Calculated properties

formula	space group	system	theory	mean atomic volume [Å³/atom]	experimental value
MgEr	Pm-3m	-	MACE-MPA-0 (machine-learned potential)	27	volume 26.54 Å³/atom (diffraction)
As1 Ge1 Nb1 O6	P312, no. 149	-	SCAN	12	-
N2 V1 Zr1	P4/mmm, no. 123	external pressure of 2.5 GPa	DFT-LDA	10	-
Cr1 O2 Pd1	C2/m, no. 12	ε_biax = +1.5% in the (001) plane	DFT (PBE)	12	-